Calculated properties

SrBi3Fe3TiO12 (R3); HSE (remark: without scattering by spins); lattice thermal conductivity along a at 300 K by the Boltzmann equation in HSE06: 1.98 W/(m K); lattice thermal conductivity along b at 300 K by the Boltzmann equation in HSE06: 1.98 W/(m K); lattice thermal conductivity along c at 300 K by the Boltzmann equation in HSE06: 2.11 W/(m K); mean lattice thermal conductivity with one isotope of each element at 300 K by the Boltzmann equation in HSE06: 2.03 W/(m K); lattice thermal conductivity in its best direction at 300 K by the Boltzmann equation in HSE06: 2.11 W/(m K)
TmCuMo2O8 (C2/c, monoclinic); r²SCAN (remark: 4f moments left out); net magnetic moment: 0.0 μB per atom
BaGdPd4Si4 (P4/mmm); r2SCAN, with independent particles; film's extinction coefficient k at 193 nm: 1.69; film's refractive index n at 193 nm: 1.63; thickness for an optical density of 3 at 193 nm: 64 nm
MnPt5 (Cmmm, orthorhombic); r²SCAN; shear modulus: 85 GPa; Young's modulus: 228 GPa
OsAsP (P2/m, monoclinic); r2SCAN+rVV10; density: 10.37 g/cm³; energy above competing phases: 42 meV/atom; cohesive energy: 5.48 eV/atom
Na2AgP (Cmcm, orthorhombic); perturbation theory (r2SCAN); electronic permittivity, as AMSET was given it: 8.7
tetragonal indium(II) telluride (I4/mcm, tetragonal); r2SCAN+rVV10; bulk modulus: 25 GPa [measured: bulk modulus 28.7 GPa (high-pressure diffraction)]
NaCa3RuO6 (R-3c); HSE; calculated least direct gap: 2.86 eV
stannite CZGeSe; HSE; net magnetic moment: 0.0 μB per atom
Sc2Rh3Ge5 (C2/c); GGA-PBEsol; density: 7.62 g/cm³; energy above competing phases: 83 meV/atom; states at Fermi level: 0.48 per eV per atom
ScZrBi (I4/mmm); r2SCAN+rVV10; density: 7.97 g/cm³; energy above competing phases: 5 meV/atom; cohesive energy: 4.84 eV/atom; states at Fermi level: 1.03 per eV per atom
chalcopyrite copper indium ditelluride; r²SCAN; formation energy: -0.4 eV per atom [measured: formation enthalpy -107.1 kJ/mol, or -0.2775 eV/atom]
Sm3AlO6 (Cmc2_1, orthorhombic); r²SCAN; volume: 14 Å³ per atom
TiTaN (P4/nmm), (110) surface; r²SCAN; surface energy: 2.1 J/m²
ZrGe2O6 (P4_2/mnm, tetragonal); HSE; least vertical distance from the electrons' band to the next, near its edge, in HSE06, up to 5 eV: 0.08 eV
SrHg2In2 (I4/mmm, tetragonal); r2SCAN+rVV10; shear modulus: 20 GPa; Young's modulus: 54 GPa